Calculated properties

crystal	space group	system	expt.	functional	remark	volume [Å³/atom]
hcp Fe	P63/mmc	+1% uniaxial strain along [1-100]	unstrained Fe (Im-3m): volume = 11.64 Å³/atom (10 K, diffraction)	optB88-vdW	-	10
PbSnO3	I4/mcm	-	PbSnO3 (Fd-3m): volume = 15.39 Å³/atom (diffraction)	PBEsol	-	13
W3S2Se4	P3m1	under uniaxial strain of +1% in the [11-20] direction	-	HSE06+D3	-	20
SrCoZnGa2	P4/mmm	-	-	r²SCAN	-	20
Ga3AlN2As2	Pm	-	-	r²SCAN	-	16
Pu2O3	P-3m1	+1.2% uniaxial strain along [11-20]	unstrained Pu2O3 (P-3m1): volume = 15.10 Å³/atom (diffraction)	MACE-MPA-0 (machine-learned potential)	-	15
Co2AlSn2	P-3m1	+1% equibiaxial strain in (10-10)	-	BLYP	-	18
BaRhSi	P2_13	-2% equibiaxial strain in (110)	-	CHGNet 0.3.0 (machine-learned potential)	-	25
Ru4NiAl5	C2/m	-	-	PET-MAD-S 1.6 (machine-learned potential)	-	13
BaAgN	C2/c	under uniaxial strain of +1.2% in the [010] direction	-	r²SCAN	-	23
Sn2CrTe2F2	P-4m2	+1.5% equibiaxial strain in (001)	-	PET-OMat-S (machine-learned potential)	not the ground state	23
C16H30Si2	P-1	-	volume = 9.78 Å³/atom (178 K, diffraction)	rVV10	doubtful: two programs disagree under rVV10	9
Ti5Al11	P4mm	+3.6% uniaxial strain along [110]	-	MACE-MPA-0 (machine-learned potential)	-	16
Re5Ga	Cmmm	-	-	MACE-MPA-0 (machine-learned potential)	-	15
WV2SnS8	P2/m	-	-	BEEF-vdW	doubtful: it relaxed to a cell whose proportions differ from the given one's by over 8%	21
La2OsRu2Ni	C2/m	-	-	optB88-vdW	-	19